CaSSeSn in R3m, No. 160 by r²SCAN+rVV10 => computed E_g 1.35 eV
Ca3AlN3 in P21/c by hybrid DFT (HSE06) => computed E_g 3.70 eV
As2SrTe in Cmcm, No. 63 by hybrid DFT (HSE06) => computed E_g 1.03 eV
Ba3HgNa2Po2Te2 in R-3m, No. 166 by hybrid DFT (HSE06) => computed E_g 1.65 eV
Be5CN2 in P63mc, No. 186 by GW (G0W0@r²SCAN) => computed E_g 3.30 eV
CsRb(SH)(SeH) in Pm by hybrid DFT (HSE06) => computed E_g 3.85 eV
Hf2N2Te in Immm, No. 71 by HSEsol => computed E_g 1.44 eV
NbS6Sn3Ta2 in P63, No. 173 by hybrid DFT (HSE06) => computed E_g 0.00 eV
BCaFN2Sr in Pnma, No. 62 by hybrid DFT (HSE06) => computed E_g 4.04 eV
I2O12Zn5 in R3, No. 146 by DFT (r2SCAN) => computed E_g 1.36 eV
O9Ta2Th2 in C2221, No. 20 by hybrid DFT (HSE06) => computed E_g 4.95 eV
Pd7Se6 in Pm-3m, No. 221 by DFT (r2SCAN) => computed E_g 0.00 eV
ilmenite CdO3Ti by r²SCAN+U => computed E_g 3.58 eV [experiment: CdO3Ti (R-3): band gap = 3.98 eV (film, 125.07 nm, UV-Vis transmission)]
Lu2MnMo2O12 in Pbcn, No. 60 by hybrid DFT (HSE06) => computed E_g 1.89 eV
Mg2CdO3 in C2/m by hybrid DFT (HSE06) => computed E_g 3.65 eV
ordered Na0.75Li0.25AlTe2 in P-4, No. 81 by DFT (r2SCAN) => computed E_g 2.89 eV